First-principles data

* hexagonal Zr₂Os₃Ir in P6₃/mmc: PBE shear modulus of elasticity 97 GPa, E 259 GPa
* monoclinic Ta₃Co₂B₃Te in C2/m: r2SCAN+rVV10 formation energy from the elements -0.56 eV/atom
* tetragonal BaRuSbF in P4/mmm: r²SCAN net magnetization 0.00 μ_B/atom
* tetragonal LaRuSi in P4/nmm: optB86b-vdW V/N 21.1 Å³/atom; vs experimental value: volume = 20.92 Å³/atom (diffraction)
* LiSc4Sn3 in P-31m: PBE V/N 22.9 Å³/atom
* Rb2KVCl5 in P4/mmm: r2SCAN+rVV10 V/N 29.1 Å³/atom
* triclinic ZrNb₂I₆ in P-1: r2SCAN+D4 net magnetization 0.00 μ_B/atom
* monoclinic Rb₃K₂Mn₃F₁₂ in P2: r2SCAN+U net magnetization 0.20 μ_B/atom